DFT results

- rutile SnO2 (space group P4_2/mnm): DFT (LDA) volume 12.0 Å³ per atom; vs observed: volume 11.91 Å³/atom (diffraction)
- ScS (space group P6_3/mmc): PET-MAD-S 1.6 (machine-learned potential) volume 18.1 Å³ per atom; vs observed: ScS (Fm-3m): volume 17.23 Å³/atom (diffraction)